First-principles data

crystal & space group & system & method & atomic volume [Å^3/atom] & experiment \\
\hline
B1 ZrC & - & - & MACE-MPA-0 (machine-learned potential) & 13.2 & volume 12.98 Å³/atom (298 K, diffraction) \\
YHBr2 & P6_3/mmc & +2.4% biaxial strain parallel to (0001) & r²SCAN+D3(BJ) & 22.9 & - \\
KSrI3 & Cmcm & at 8 GPa & DFT-PBEsol & 30.8 & - \\
SnGeSi4 & P3m1 & uniaxially strained by -0.8% along [0001] & PET-MAD-S 1.6 (machine-learned potential) & 22.7 & - \\
Mg-Hf-Rh-In compound Mg2HfRh4In & P4/mmm & - & PET-OMat-S (machine-learned potential) & 16.1 & - \\
titanium silver antimonide Ti6AgSb2 & P-62m & - & rMS-RPBEl & 18.5 & - \\
MgCdV2O7 & C2 & - & DFT (LDA) & 12.4 & - \\
Ga3N2P & I-4m2 & - & DFT-PBEsol & 13.9 & - \\